With revPBE, we obtain for Zn2SeTe (space group No. 156) a ΔHf of -0.56 eV atom⁻¹. Experiment gives ZnSe (F-43m) at ambient pressure a density of 5.27 g/cm³ (300 K). Experiment gives ZnSe (cubic, F-43m) at ambient pressure a = 5.668 Å (300 K). Calculations on zinc-blende ZnSe (space group F-43m) (at 3 GPa) with PBE yield a cell length a of 5.649 angstrom, a ρ of 5.319 g/cm^3, an average distance from each atom to its closest neighbor of 2.446 angstrom and an average distance from the Se site to its 4 nearest neighbors of 2.446 angstrom. With PBE, we obtain for Na2LiSbO4 (space group P-6m2) a ρ of 3.656 g/cm^3, an average distance from each atom to its closest neighbor of 2.090 angstrom, a cell length a of 3.650 angstrom, a c of 9.396 angstrom and an average distance from the Li site to its 3 nearest neighbors of 2.107 angstrom. Experiment gives Pt3Fe (Pm-3m) a volume of 14.42 Å³/atom (diffraction). Calculations on L12 Pt3Fe (space group Pm-3m) with PBE (remark: not the ground state) yield an atomic volume of 15.0 Å³/atom. Calculations on GeZr2O6 (space group No. 21) with PBEsol (remark: doubtful: it includes the strain energy of another functional's geometry) yield a ΔHf of -2.70 eV atom⁻¹. Calculations on Ba2SnPbO6 (space group No. 225) ((001) in-plane biaxial strain of +2%, no out-of-plane cell relaxation) with HSE06 yield a calculated band gap Eg of 0.00 eV. Calculations on Mg2HgZnS4 (space group No. 8) with PBE0 yield a calculated band gap Eg of 2.92 eV. Calculations on TiS (space group P63/mmc) with PBEsol yield a D(E) averaged from about 0.2 eV below to about 0.2 eV above EF of 0.540 states/eV per atom. With PBEsol, we obtain for TaTi3Si8 (space group No. 25) a D(E) averaged from about 0.4 eV below to about 0.4 eV above EF of 0.336 states/eV per atom. Calculations on Zn2InN (space group No. 63) with PBE yield an atomic volume of 17.0 Å³/atom. With PBE, we obtain for a sheet of TiSnSSe3 a vacuum work function of 5.83 eV. Calculations on V2HfCN2 (space group No. 139) with WC yield a D(E) averaged from about 0.2 eV below to about 0.2 eV above EF of 0.713 states/eV per atom. Calculations on PbSiN2 (space group No. 156) ((0001) biaxial strain, ε = -1%) with MACE-MPA-0+D3(BJ) (machine-learned potential) yield an atomic volume of 15.7 Å³/atom. With PBEsol, we obtain for LaNiIn2 (space group Cmmm) (+1.5% shear strain between [001] and [100]) a D(E) averaged from about 0.2 eV below to about 0.2 eV above EF of 0.709 states/eV per atom, an energy relative to the unstrained structure of 0.480 meV/atom and a shearing stress (τ) of 0.441 GPa. With PBE, we obtain for GeSiO4 (space group No. 9) ((001) biaxial strain, ε = -0.8%) a conduction-band effective mass of 0.56 m₀. Calculations on NiPSe3 (space group C2/m) with PBE (remark: doubtful: it includes the strain energy of another functional's geometry) yield a ΔHf of -0.15 eV atom⁻¹. With rigid-ion Morse (force field), we obtain for Ca2TiSnO6 (space group No. 25) (remark: doubtful) an incompressibility of 167 GPa. With PBEsol, we obtain for zinc metastannate (space group No. 155) ((0001) biaxial strain, ε = +2%) an energy relative to the unstrained structure of 8.702 meV/atom and an average in-plane normal stress (+ tensile, − compressive) of 6.232 GPa. Calculations on CuSn3O4 (space group P4mm) with LDA yield a ΔHf of -1.26 eV atom⁻¹. Calculations on beta-tin (space group No. 141) ((001) biaxial strain, ε = -1%) with revTPSS yield a D(E) averaged from about 0.2 eV below to about 0.2 eV above EF of 0.451 states/eV per atom and an average band velocity magnitude at EF of 13.16 10⁵ m/s. With PBEsol, we obtain for Li2IrOsO6 (space group No. 148) a D(E) averaged from about 0.2 eV below to about 0.2 eV above EF of 0.433 states/eV per atom. With MACE-MPA-0+D3(BJ) (machine-learned potential), we obtain for Cs3ZnCl5 (space group No. 140) (-1.5% uniaxial deformation along [110]) an energy relative to the unstrained structure of 0.372 meV/atom and a σ_uniaxial (tensile > 0) of -0.234 GPa. Calculations on CdSn3O4 (space group Pm-3m) (on the lattice of CdNi3O4) with PBEsol yield an average distance from each atom to its closest neighbor of 2.166 angstrom and an average distance from the Sn site to its 6 nearest neighbors of 2.166 angstrom. In experiments on CdZnSe2 (alloy, F-43m), the band gap is 2.1 eV (experimental value quoted from Adachi's 2009 compilation). Calculations on CdZnSe2 (space group P3m1) with PBE yield a calculated band gap Eg of 0.63 eV. Calculations on rock-salt potassium bromide (space group No. 225) with SCAN yield a hole conductivity effective mass (directional harmonic mean) of 1.372 m₀. With PBE, we obtain for FePdB2 (space group No. 38) a ρ of 8.195 g/cm^3, an average distance from each atom to its closest neighbor of 1.993 angstrom, a cell length a of 3.057 angstrom, a cell parameter along the b axis of 3.070 angstrom, a c of 7.940 angstrom and an average distance from the Pd site to its 7 nearest neighbors of 2.299 angstrom. With PBE, we obtain for Ag6InSn (space group No. 25) ((100) in-plane biaxial strain of +1.5%, no out-of-plane cell relaxation) a D(E) averaged from about 0.2 eV below to about 0.2 eV above EF of 0.323 states/eV per atom, an energy relative to the unstrained structure of 4.118 meV/atom and an average in-plane normal stress (+ tensile, − compressive) of 2.116 GPa. Calculations on Hg2BiCl (space group No. 160) (external pressure of 1 GPa) with PBE+D4 yield an atomic volume of 30.9 Å³/atom. Calculations on a 2D sheet of InGaTe2 with LDA (remark: doubtful) yield an EA of 4.14 eV. With PBEsol, we obtain for Sc5Al2P7 (space group No. 12) ((010) biaxial strain, ε = -2%) a D(E) averaged from about 0.4 eV below to about 0.4 eV above EF of 0.167 states/eV per atom, an energy relative to the unstrained structure of 12.06 meV/atom and an average in-plane normal stress (+ tensile, − compressive) of -5.642 GPa. Calculations on Sc6AlN7 (space group C2/m) with SevenNet-l3i5 (machine-learned potential) yield an atomic volume of 11.1 Å³/atom. As measured, Ni (Fm-3m) at ambient pressure has a volume of 10.94 Å³/atom (293 K, diffraction). With PET-MAD-S 1.6 (machine-learned potential), we obtain for body-centered cubic nickel (external pressure of 5 GPa) an atomic volume of 10.2 Å³/atom.